Simulation summary

trigonal NaVSeO4 in P-3m1, trigonal was studied in r²SCAN, where its net magnetic moment μ equals 0.29 μB/atom.
Within WC, rhombohedral ReCl6 in R-3, rhombohedral (-3% uniaxial strain along [0001]) is found to have a net magnetic moment μ of 0.14 μB/atom.
monoclinic MnHg2Te3 in Cm, monoclinic was studied in DFT-LDA, where its net magnetic moment μ equals 0.00 μB/atom.
In experiments on unstrained Ni3Fe (Pm-3m), the saturation moment per atom is 1.183 μB (magnetic induction). Within GGA-PBEsol, L12 Ni3Fe (+2.4% biaxial strain in the (110) plane, other dimensions held) is found to have a net magnetic moment μ of 1.19 μB/atom.